Q: What does r2SCAN give for Cu7Ge in Pmn21, no. 31?
A: The B_0 is 156 GPa.

Q: What does r2SCAN+rVV10 give for Rb2PdSnTe4 in I4/mcm, no. 140?
A: The B_0 is 21 GPa.

Task: estimate the r2SCAN result for Mg3Ti5N8 in R-3m, no. 166.
Answer: B_0 241 GPa

Task: estimate the r2SCAN result for Mg4Al3O in R-3m, no. 166.
Answer: B_0 69 GPa

Q: What does r2SCAN+rVV10 give for Li5Ir4F in R-3m, no. 166?
A: The B_0 is 153 GPa.

Q: What does r2SCAN+U give for CuBe4O4F in R-3m, no. 166?
A: The B_0 is 192 GPa.

Q: What does PBEsol give for TiPt6Sn in P4/mmm?
A: The B_0 is 245 GPa.

Q: What does r2SCAN+rVV10 give for NbNiTe5 in Cmcm?
A: The B_0 is 38 GPa.

Q: What does r2SCAN give for Ni9In7Ga2 in P-62m, no. 189?
A: The B_0 is 123 GPa.

Q: What does r2SCAN give for PtN2 in Pa-3?
A: The B_0 is 321 GPa.
Experiment gives it a bulk modulus of 372 GPa (X-ray equation of state).

Task: estimate the r2SCAN+rVV10 result for fluorite ZrO2.
Answer: B_0 262 GPa
In experiments on ZrO2 (cubic, Fm-3m), the bulk modulus is 239 GPa (film, nanostructure, nanocrystalline, 5-10 nm grains, stabilizer-free, derived from indentation, nanoindentation).

Task: estimate the r2SCAN result for Li2Rh in P63/mmc, no. 194.
Answer: B_0 57 GPa

Task: estimate the r2SCAN result for PON in I-43m, no. 217.
Answer: B_0 14 GPa
In the lab, PON (cristobalite-type, I-42d) shows a bulk modulus of 83 GPa (298 K, nonhydrostatic compression, Birch-Murnaghan fit spanning a subtle transition at 12-20 GPa, synchrotron X-ray diffraction).

Task: estimate the r2SCAN result for orthorhombic Ba2SiO4 in Pnma.
Answer: B_0 80 GPa

Q: What does r2SCAN give for CsHgInSe3 in C2/c, no. 15?
A: The B_0 is 25 GPa.

Task: estimate the r2SCAN result for SrPd2Ge in R-3m.
Answer: B_0 71 GPa

Task: estimate the r2SCAN+rVV10 result for Sc10O6Se9 in C2/m, no. 12.
Answer: B_0 92 GPa

Q: What does r2SCAN+rVV10 give for CdSiO3 in P21/c?
A: The B_0 is 123 GPa.

Q: What does r2SCAN+U give for Ra2U3O11 in Cm, no. 8?
A: The B_0 is 71 GPa.

Q: What does PBEsol give for PrAu3In2 in P63/mmc, no. 194?
A: The B_0 is 96 GPa.

Task: estimate the r2SCAN result for Heusler Fe2TiSb.
Answer: B_0 151 GPa

Task: estimate the r2SCAN result for Ti3BeB4C in P-6m2, no. 187.
Answer: B_0 251 GPa

Task: estimate the r2SCAN+rVV10 result for Cd2ZnAs2 in I41/acd, no. 142.
Answer: B_0 61 GPa

Q: What does PBEsol give for Zr4Au2B in Fd-3m?
A: The B_0 is 149 GPa.